Q: What does r2SCAN+D3(BJ) give for BeAg2TiSe4 [I-42m, #121]?
A: The min. optical phonon freq. at Γ (imag. as negative) is 42.69 cm⁻¹.

Task: estimate the r2SCAN meta-GGA result for ScZrIr2 [Cmmm, #65].
Answer: ρ 12.54 g/cm3, average nearest-neighbor distance ⟨dNN⟩ 2.825 Å, cell length a 6.280 Å, b 6.972 Å, c-axis lattice parameter 3.148 Å and average Zr-site bond length (14 nearest neighbors) 3.011 Å

Q: What does r2SCAN meta-GGA give for Ru2Al3 [I4/mmm] (-2% uniaxial strain along [100])?
A: The average DOS within approximately ±0.2 eV of the Fermi level is 0.253 states/eV per atom, the strain energy is 4.846 meV atom⁻¹ and the σ (uniaxial, tension positive) is -5.837 GPa.

Task: estimate the r2SCAN meta-GGA result for Fe3Ni2 [C2/m, #12] (remark: without LO-TO splitting).
Answer: maximum zone-center phonon frequency (no LO-TO splitting) 303 cm⁻¹

Task: estimate the DFT (PBEsol) result for CsRbCd2As2 [P-3m1, #164].
Answer: polycrystalline shear modulus in the Voigt-Reuss-Hill approximation 17.08 GPa, VRH Young's modulus 42.52 GPa, c11 75.20 GPa, c12 31.29 GPa, c13 8.75 GPa and c33 32.79 GPa

Task: estimate the DFT-LDA result for AgBS2 [C2/c, #15].
Answer: atomic volume 18 A^3/atom

Task: estimate the DFT-LDA result for zinc-blende AlAs [F-43m, #216] (+4.5% shear strain between [001] and [110]).
Answer: strain energy 7.660 meV atom⁻¹ and shear stress component 2.412 GPa

Task: estimate the r2SCAN meta-GGA result for Co2PdSn4 [R-3m, #166] (+2.25% biaxial strain in the (0001) plane).
Answer: lattice strain Δd/d0 of the (0001) planes -1.879 %

Q: What does rev-vdW-DF2 give for Ti4IrZn3 [P4/mmm, #123]?
A: The calculated band gap Eg is 0.0 eV.

Q: What does HSE06 hybrid DFT give for La2OsPd [Amm2, #38]?
A: The average DOS within approximately ±0.2 eV of the Fermi level is 0.316 states/eV per atom and the Fermi velocity averaged over the Fermi surface is 4.829 10⁵ m/s.

Task: estimate the DD-r2SCANH result for Li2CdSnS3Se [Cm].
Answer: calculated band gap Eg 3.3 eV

Q: What does optB88-vdW give for BaMgN4 [C2, #5]?
A: The calculated band gap Eg is 0.0 eV.

Q: What does OFR2 give for CoNiW2P4 [P-3m1]?
A: The enthalpy of formation is -0.5 eV per atom.

Task: estimate the revM06 result for low-pressure Mg3BN3 (-2% biaxial strain in the (0001) plane).
Answer: calculated band gap Eg 4.6 eV

Task: estimate the r2SCAN+rVV10 result for B1 InN (-0.5% uniaxial strain along [111]).
Answer: atomic volume 13 A^3/atom
In experiments on unstrained InN (P63mc), the volume is 15.39 Å³/atom (diffraction).

Task: estimate the DFT (PBEsol) result for Cd2SrBr6 [P-62m, #189].
Answer: calculated minimum direct energy gap 1.043 eV

Task: estimate the r2SCAN meta-GGA result for ZrAuCu2 [Pmm2].
Answer: enthalpy of formation -0.2 eV per atom

Q: What does r2SCAN meta-GGA give for ScIn4N5 [I-4m2, #119]?
A: The enthalpy of formation is -0.4 eV per atom.

Task: estimate the HSE06+D3 result for Bi4Sb2S3 [P-3m1, #164] (+2.25% biaxial strain in the (0001) plane).
Answer: cell length a 4.303 Å, c-axis lattice parameter 16.35 Å, ρ 7.446 g/cm3, average nearest-neighbor distance ⟨dNN⟩ 2.905 Å, shortest S–neighbor distance in the first coordination shell 2.760 Å and longest S–neighbour distance in the first coordination sphere 3.025 Å

Task: estimate the r2SCAN-L result for RuGa2Al6 [P-62m, #189].
Answer: enthalpy of formation -0.2 eV per atom

Task: estimate the DFT (PBEsol) result for ZnIn4As4S [R3m].
Answer: atomic volume 27 A^3/atom

Q: What does rVV10 give for Mo5S2Se6Te2 [P3m1] (on the lattice of Hf5S2Se6Te2)?
A: The mean first-shell distance at the Mo site is 2.633 Å.

Q: What does r2SCAN meta-GGA give for ScAl5N6 [P-4m2, #115] (-1.6% biaxial strain in the (110) plane)?
A: The atomic volume is 11 A^3/atom.

Q: What does DFT (PBEsol) give for BaMgBiH [P3m1, #156]?
A: The low-frequency dielectric constant is 17.

Q: What does HSE06 hybrid DFT give for AgCu [Pm-3m] (remark: doubtful)?
A: The Fermi velocity averaged over the Fermi surface is 14.77 10⁵ m/s.

Task: estimate the HSE06 hybrid DFT result for YTiN2 [R-3m, #166].
Answer: min. optical phonon freq. at Γ (imag. as negative) 174.8 cm⁻¹

Task: estimate the r2SCAN meta-GGA result for Sr4AsSbBr2 [P2/m, #10] (remark: without LO-TO splitting).
Answer: maximum zone-center phonon frequency (no LO-TO splitting) 159 cm⁻¹

Task: estimate the vdW-DF3-opt1 result for cubic TiAl3 (+1% uniaxial strain along [110]).
Answer: average DOS within approximately ±0.2 eV of the Fermi level 0.591 states/eV per atom, Fermi velocity averaged over the Fermi surface 5.156 10⁵ m/s, strain energy 0.873 meV atom⁻¹ and σ (uniaxial, tension positive) 1.766 GPa

Q: What does PET-OMat-S (machine-learned potential) give for TaNbSi2C4 [P3m1, #156] (-3% biaxial strain in the (10-10) plane)?
A: The strain energy is 27.64 meV atom⁻¹ and the half-trace of the in-plane stress tensor (compression negative) is -12.14 GPa.

Task: estimate the MACE-MPA-0 (machine-learned potential) result for NaLi2AgI4 [I-42m, #121] (-3% uniaxial strain along [110]).
Answer: strain energy 0.893 meV atom⁻¹ and σ (uniaxial, tension positive) -0.270 GPa

Task: estimate the r2SCAN-L result for WNi2Ag [P4/mmm, #123] (remark: doubtful: it includes the strain energy of another functional's geometry).
Answer: enthalpy of formation 0.1 eV per atom

Q: What does DD-RSH-CAM+SOC give for Zn2SnSiP4 [I-4, #82]?
A: The calculated minimum direct energy gap is 2.136 eV.